First-principles data

- Ta3Ir5 (space group Cmmm), neutral Ir-on-Ta antisite (next to 10 Ir and 2 Ta), 32-atom cell: r²SCAN mean outward shift of the defect site's first shell of neighbours -0.023 Å, largest shift of a host atom 0.158 Å
- InSn3Se4 (110) surface (space group P4/mmm, tetragonal), film thickness 5.9 Å: LDA (remark: doubtful) work function 4.49 eV
- Y2Rh2Zn (space group C2/c, monoclinic): HSE06 (remark: doubtful: it includes the strain energy of another functional's geometry) formation energy -0.90 eV/atom
- Pd6AuIn5 (001) surface (space group Immm, orthorhombic), film thickness 13.6 Å: r²SCAN mean distance to the nearest neighbour 2.769 Å, distance between the film's outermost nuclei 11.92 Å, shortest distance between two atoms 2.709 Å
- CaAuSb, film, in (10-10) orientation,, ≈8-Å-thick layer: N12-SX calculated smallest direct gap 0.607 eV
- MgHf2In3 (space group P4/mmm, tetragonal): PET-OMAD-S (machine-learned potential) elastic constant C44 9.81 GPa, Poisson's ratio (Hill average) 0.381
- Mg2AuZn3 (space group R-3m), Pb substituting for Mg, 25% Pb: r²SCAN lattice constant a 5.250 Å, lattice constant c 13.20 Å, mean distance from the doped site to its 16 nearest neighbours 3.174 Å, change in volume per atom 5.846 %
- HfZn3Ga3 (space group R-3m, rhombohedral), Cd-on-Ga substitution (Cd_Ga), substituted fraction x = 1/12: HSE06 density of states within about 0.4 eV of the Fermi level 0.261 states/eV per atom
- Y10Ga3Bi3 (space group P-62m, hexagonal), neutral Ar at an interstitial site (Ar_i), supercell size: 32 atoms, reference: pure elements: r²SCAN+SOC (remark: doubtful: it includes the strain energy of another functional's geometry) formation energy 2.56 eV
- ordered ReS1.5Te0.5 (space group P-1, triclinic), I-on-S substitution (I_S) (site 2 of 3), substituted fraction x = 1/18: SOGGA (remark: doubtful: it includes the strain energy of another functional's geometry) substitution energy 2.15 eV
- Au3In3Sb (0001) surface (space group R-3, rhombohedral), film thickness 11.2 Å: PBEsol work function 4.28 eV
- BaInGa2Ge (100) surface (space group C2, monoclinic), film thickness 4.8 Å: HSE06 work function 3.75 eV
- kesterite Cu2ZnGeS4 (space group I-4, tetragonal), Ni-on-Cu substitution (Ni_Cu) (site 2 of 2), doped with 12.5% nickel: HSE06 calculated widest gap near the Fermi level 1.858 eV, calculated gap between filled and empty levels 1.858 eV, net spin moment of the cell 1 μB, largest spin moment on one atom 0.936 μB [measured: undoped Cu2ZnGeS4 (I-4): band gap 2.25 eV (single crystal, spectroscopic ellipsometry at room temperature)]
- Ti3MnPd4 (space group P4/mmm, tetragonal): PET-OMat-S (machine-learned potential) elastic constant C44 38.55 GPa, Poisson's ratio (Hill average) 0.393, longitudinal speed of sound in a polycrystal 4.870 km/s, transverse speed of sound in a polycrystal 2.047 km/s, elastic Debye temperature 279.1 K
- La2Pd4AgSb3 (space group C222, orthorhombic), Sn-on-Sb substitution (Sn_Sb) (5-fold site), substituted fraction x = 1/9: PET-MAD-S 1.6 (machine-learned potential) substitution energy 0.38 eV
- CoPtGe4 (11-20) surface (space group R-3m, rhombohedral), film thickness 6.1 Å: HSE06 calculated band gap 0.00 eV